Sn3SSe2 in Immm was studied in PET-OMat-S (machine-learned potential), where its Hill shear modulus equals 22.66 GPa, its polycrystalline Young's modulus (Hill) equals 59.06 GPa, its Voigt-Reuss-Hill Poisson ratio ν$_{VRH}$ equals 0.303, its longitudinal sound speed in the polycrystalline material equals 3.774 km s⁻¹, its isotropic aggregate V$_S$ equals 2.006 km s⁻¹ and its Debye temperature derived from elastic moduli equals 222.9 K. Experimentally, Cs2SnI6 (Fm-3m) has a volume of 43.67 Å³/atom (293 K, diffraction). Cs$_2$SnI$_6$ double perovskite was studied in DFT (LDA), where its volume per atom equals 40.7 Å^3/atom. As measured, unstrained GaAs (F-43m) has a volume of 22.59 Å³/atom (diffraction). zinc-blende GaAs in F-43m (+1% biaxial strain in the (001) plane) was studied in DFT-PBE, where its volume per atom equals 24.3 Å^3/atom. In the lab, Ga2O3 (C2/m) shows a band gap of 4.7 eV (β, approximate). Within optB88-vdW, beta-Ga$_2$O$_3$ in C2/m is found to have a calculated bandgap of 2.09 eV. Within GW (G0W0@PBE), Al1 As3 Ga2 in I$\bar{4}$m2 (under biaxial strain of +1% in the (001) plane) is found to have a calculated bandgap of 1.24 eV. Within DFT-PBE, Co3 Ni3 S3 Sn4 Te1 in Cm is found to have a D(E) averaged from about 0.4 eV below to about 0.4 eV above E$_F$ of 0.656 states/eV per atom. A two-dimensional structure of Ge1 I2 was studied in HSE06@PBE, where its calculated bandgap equals 2.80 eV. Within Tersoff (force field), Ge1 Si5 in Pmma is found to have a minimum optical phonon frequency ω$_{min}$ at the Γ point (imaginary modes negative) of 88.17 1/cm. Au1 Cu1 Ti2 in P4mm was studied in DFT (LDA), where its volume per atom equals 14.7 Å^3/atom. Cd2 Pb2 Se1 Te3 in Pmmm was studied in r²SCAN+rVV10 (remark: doubtful: it includes the strain energy of another functional's geometry), where its formation energy per atom equals -0.45 eV atom⁻¹. Within r²SCAN+rVV10, VNbCN in P3m1 (-1.5% biaxial strain in the (11-20) plane) is found to have a D(E) averaged from about 0.2 eV below to about 0.2 eV above E$_F$ of 0.515 states/eV per atom and an average v$_F$ of 3.614 10⁵ m/s. Within PBE+U, Cl1 Eu1 In1 O2 in Cmcm is found to have a net magnetic moment μ of 1.40 μ_B/atom.